Nd2TiO5 [P21/c]
functional: DFT-PBEsol
mass density: 5.84 g/cm^3
energy above the lowest-energy combination of other phases: 47 meV per atom

NaLiCa4Sb2O2 [P2/m], (100) facet
functional: r²SCAN+rVV10
surface energy: 0.90 J/m^2

V2Ir2Ge7Si2 [Imm2]
functional: DFT-HSE06
ΔHf: -0.29 eV/atom

OsW2Te4 [P1]
functional: strained cells' levels (r²SCAN, without spin-orbit coupling)
electron deformation potential: 0.7 eV

CdZnO2 [P3m1]
functional: a switching path (energies and Berry phases in r²SCAN)
intrinsic coercive field: 63.0 MV/cm

Pb4Sn2TaAsO13 [P21]
functional: DFT-r2SCAN
shear modulus G: 76 GPa
elastic modulus (E): 194 GPa

CaSc2Hf3Pt4Sn3Bi2Te [P-4m2]
functional: DFT-r2SCAN
bulk modulus: 91 GPa

TlPb2InSe4 [C2/m], (20-1) facet
functional: DFT-r2SCAN
surface energy: 0.21 J/m^2

ZnBe2O3 [I-4m2]
functional: DFT-r2SCAN
optical dielectric constant calculated with r2SCAN: 3.37

W5SiB2 [I4/mcm]
functional: DFT-r2SCAN
mass density: 15.96 g/cm^3
energy above the lowest-energy combination of other phases: -13 meV per atom
E_coh: 7.38 eV/atom
electronic density of states at the Fermi level N(EF): 0.48 per eV per atom

CaYTa2O3N3 [R3], gap: G0W0, wavelength: 589, thickness: 500
functional: r²SCAN with independent particles and G0W0's gap
difference in optical absorption threshold between polarizations: 0.03 eV
absorption coefficient at 589 nm: 0.00 per μm
theoretical maximum solar cell efficiency for a film 500 nm thick: 1.9 %
ε∞ (IPA): 6.30
Abbe number: 12.5

Zn4B6O12Se [I-43m]
functional: DFT-HSE06
computed direct band gap: 6.14 eV
bandgap calculated with spin–orbit coupling (SOC): 6.08 eV
mass density: 4.38 g/cm^3
energy above the lowest-energy combination of other phases: -12 meV per atom
measured: band gap = 4.42 eV (optical)

BiSbS3 [Pnma]
functional: G0W0 with spin-orbit coupling
computed energy band gap: 1.43 eV

TiSi2-type TiGe2
functional: r²SCAN, from the optical spectrum
intraband plasma frequency: 5.01 eV

Ba2AgAsTe [P63/mmc]
functional: r²SCAN+rVV10
volume per atom: 33.1 A^3/atom

BaSrHgSn [P4/nmm], (100) surface
functional: DFT-r2SCAN
surface energy: 0.55 J/m^2

Nb2SiTe4 [P-1], temperature: 300
functional: Boltzmann equation in PET-OMAD, on a structure that the potential relaxed and DFT didn't
mean LTC at 300 K (phonon Boltzmann equation, machine-learned force field): 9.87 W/mK
lattice thermal conductivity along the most conductive direction at 300 K from the Boltzmann transport equation with a machine-learned potential: 14.32 W/mK
LTC in the most thermally resistive direction at 300 K from the phonon Boltzmann equation with MLIP force constants: 1.56 W/mK
ratio of maximum to minimum directional lattice thermal conductivity at 300 K from the Boltzmann transport equation with a machine learning interatomic potential: 9.16
isotopically pure mean κL at 300 K (MLIP, BTE): 10.05 W/mK
average phonon linewidth-to-frequency ratio at 300 K from the Boltzmann transport equation with a machine-learned interatomic potential: 1.03 %

Cs2HgCd2Te3S [C2]
functional: DFT-r2SCAN
volume per atom: 37.6 A^3/atom

HfZn [Pm-3m]
functional: DFT-r2SCAN
total magnetic moment per atom: 0.00 μ_B/atom

MgNiMnF6 [P-421m], temperature: 300
functional: Boltzmann equation in r²SCAN+U
remark: without scattering by spins
isotropically averaged lattice contribution to the thermal conductivity at 300 K (DFT+U, r2SCAN functional): 7.30 W/mK
lattice thermal conductivity along the least conductive direction at 300 K (BTE, r2SCAN+U): 6.78 W/mK
κ_lat anisotropy ratio (max/min) at 300 K from BTE calculations using r2SCAN with a Hubbard U correction: 1.24

LiZr2RhIrCuSn2 [R3m], temperature: 300
functional: r²SCAN+rVV10
κL along c at 300 K (r2SCAN-BTE): 1.23 W/mK

SiC3 [F-43m]
functional: DFT-HSE06
computed energy band gap: 1.47 eV

LiBiO2 [Iba2], (100) facet
functional: DFT-r2SCAN
surface energy: 0.08 J/m^2

ZnAlNOF6 [C2/m], (10-1) facet
functional: r²SCAN+rVV10
surface energy: 0.60 J/m^2